DFT results

Formula & Symmetry & Case & Theory & Remark & Result & lab value \\
\hline
BiSbSeTe2 & R3m & sheet, 2 layers & LDA & - & calculated band gap E_g 0.4 eV & - \\
Hf3 S4 Se2 & - & 2D slab & GLLB-SC & - & calculated band gap E_g 1.9 eV & - \\
CZTS & I-42m & neutral vacancy on the Zn sublattice (V_{Zn}), 32 atoms per supercell, pure elements as reference & SevenNet-l3i5 (machine-learned potential) & - & E_f 2.1 eV & - \\
platinum diselenide & - & Pt-site In (In_{Pt}) in a sheet, 14.3% In doping & PBEsol & - & total magnetization of the cell 1 Bohr magnetons; largest local magnetic moment (spin contribution) 0.066 Bohr magnetons & - \\
Bi1 I6 Sb1 & P312 & - & PBE+D3(BJ) & without LO-TO splitting & ω_max(Γ) 151 cm^-1 & - \\
B1 Ni1 Si2 Ti5 & Amm2 & - & LDA & - & V/N 13 Å³/atom & - \\
Mg3ZnO4 & P-6m2 & neutral Zn interstitial, 32-atom cell, from the pure elements & MACE-MPA-0 (machine-learned potential) & - & E_f 4.9 eV & - \\
TiSiO4 & Cmmm & (010) surface, 9.6 Å film & rigid-ion Morse (force field) & - & E_surf 1.8 J/m^2 & - \\
C6 Nb2 Ta1 Ti3 & P2/m & - & PET-OMAD-S (machine-learned potential) & - & Hill-averaged shear modulus G_H 157.6 GPa; Young's modulus (Voigt–Reuss–Hill average) 392.3 GPa; highest zone-center phonon frequency of the computed cell 677.1 cm^-1; mixing energy relative to TiTaC2 and TiNbC2 in the P2/m structure 0.122 meV atom⁻¹; Poisson's ratio from the Hill-averaged bulk and shear moduli 0.244; polycrystalline P-wave velocity 7.774 km/s & - \\
zirconium titanate & Pmn2_1 & (100) facet, 3.9 Å thick film & r2SCAN & - & EA 3.2 eV & - \\
Ge1 Si1 W1 & I4mm & Si-site Al (Al_{Si}), 1 out of 9 & r2SCAN & doubtful: it includes the strain energy of another functional's geometry & ΔE_sub -0.2 eV & - \\
Ga5 Mo2 & P4/mbm & - & LDA & - & near-Fermi-level density of states (DOS, window half-width ≈ 0.4 eV) 0.495 states/eV per atom & - \\
10H-lead iodide & - & 2D slab, 3L & PBE+D3 & - & calculated band gap E_g 2.3 eV & PbI2 (R-3m): band gap 2.8 eV (film, 2 layers, scanning tunnelling spectroscopy) \\
Al3 Cu4 Ru3 & Pm & Cu-site Pd (Pd_{Cu}) (next to 2 Al, 5 Cu and 5 Ru), 12.5% Pd doping & r2SCAN & - & a-axis length 4.807 angstrom; b 4.221 angstrom; c-axis lattice parameter 6.703 angstrom; doped-site bond distance d_avg, averaged over the 12 nearest neighbours 2.672 angstrom; ΔV/V (per-atom volumes) 1.757 % & - \\
hafnium titanate & P2_12_12 & (010) facet, 7.6 Å thick film & PBE & doubtful: it includes the strain energy of another functional's geometry & E_surf 1.2 J/m^2 & - \\
N1 Nb1 Ta1 & P4/nmm & - & PBE & - & a-axis length 3.149 angstrom; c-axis lattice parameter 8.012 angstrom & - \\
C1 Ge1 Sn2 & R3m & (11-20) facet, 5.9 Å thick film & PBEsol & - & EA 4.2 eV & - \\
aluminum antimonide & - & (110) facet, 4.4 Å thick film & PBE+D4 & - & EA 3.8 eV & electron affinity 3.65 eV (single crystal, (110) face, photoelectric threshold minus gap) \\
Mo2 S6 Zr1 & Cm & 2D slab, 2L & PBE+D3(BJ) & - & mean nearest-neighbour distance 2.423 angstrom; thickness between the outermost atoms 8.967 angstrom; average layer-to-layer distance 5.870 angstrom & - \\
SnSi4C5 & P3m1 & P substituting for C (site 3 of 5), 1 in 20 & PET-OMAD-S (machine-learned potential) & - & ΔE_sub 0.8 eV & - \\
boron phosphide & P6_3/mmc & 2D slab, 2L & SCAN & - & ionization energy 5.4 eV & - \\
NaLiTaNbO6 & R3 & - & PBEsol & - & reciprocal of the direction-averaged inverse hole effective mass 2.753 m0; mixing energy relative to Li2TaNbO6 and Na2TaNbO6 in the R3 structure 18.05 meV atom⁻¹ & - \\
YBi3O4Cl4 & - & sheet & RPBE & doubtful & ionization energy 6.9 eV & - \\
Ga3Al2Sb5 & I-4m2 & (100) surface, 6.6 Å film & PBE & doubtful: the gap is so narrow that the bands may be crossed or inverted & calculated smallest direct gap 0.318 eV & Al0.4Ga0.6Sb (alloy, F-43m): band gap 1.16 eV (300 K, cast ingot, p-type 8.6e17 to 2.8e18 cm-3, optical) \\